Simulation summary

LDA run on AsSe₄V (No. 187) finished: net magnetization = 0.13 Bohr magnetons per atom
MACE-MPA-0+D3(BJ) (machine-learned potential) run on GeO₄Zr (No. 119), under biaxial strain of +4.5% in the (110) plane finished: volume = 13.3 Å^3/atom [lab value: unstrained GeO4Zr (I41/a): volume = 10.41 Å³/atom (diffraction)]
B3LYP run on O₂Ti (No. 137) finished: theoretical minimum direct band gap = 4.320 eV [lab value: O2Ti (anatase, I41/amd): smallest direct gap = 3.5 eV]
GGA-PBE run on Cu₂GaO₄Sc (No. 12) finished: theoretical energy band gap = 1.26 eV
GGA-PBEsol run on Bi2Te2Se, sheet, +0.8% biaxial strain in its plane finished: theoretical energy band gap = 0.79 eV
LAK run on Mo2Co2NiSi4 (P3m1), -3% biaxial strain in the (0001) plane finished: density of states within about 0.2 eV of the Fermi energy = 0.368 states/eV per atom
GGA-PBE run on AsIn₅NP₃ (No. 9), Cc ordering, 47% unlike pairs finished: volume = 24.6 Å^3/atom
GGA-PBEsol run on AlIn₂N₆Sc₃ (No. 12) finished: volume = 11.2 Å^3/atom
PBE+D3(BJ) run on AlGa₄In₂P₇ (No. 44) finished: me* = 0.24 mₑ
PBE+SOC run on PbSSeSn (No. 160), under biaxial strain of +1.6% in the (0001) plane finished: ΔE vs. the undeformed cell = 3.293 meV/atom, direction-averaged in-plane stress σip (positive for tension) = 1.136 GPa
LDA run on PbSiCSn (Pmm2), -2% uniaxial strain along [010] finished: density of states within about 0.2 eV of the Fermi energy = 0.262 states/eV per atom, Fermi velocity averaged over the Fermi surface = 9.026 10⁵ m/s
TPSS run on FMnSbSr (No. 129) finished: maximum site-projected spin moment = 3.642 Bohr magnetons
GGA-PBE run on Cs₂NbO₆Ta (No. 25) finished: theoretical energy band gap = 1.91 eV
optB88-vdW run on AgF₆InRb₂ (No. 225) (remark: doubtful) finished: harmonic mean of the directional hole effective masses = 2.017 mₑ
LDA run on InTe, sheet, +1% biaxial strain in its plane (remark: without LO-TO splitting) finished: maximum zone-center phonon frequency (no LO-TO splitting) = 209 1/cm
LDA run on TaO2 (P42/mnm), on the lattice of HfO2 finished: density of states within about 0.2 eV of the Fermi energy = 0.679 states/eV per atom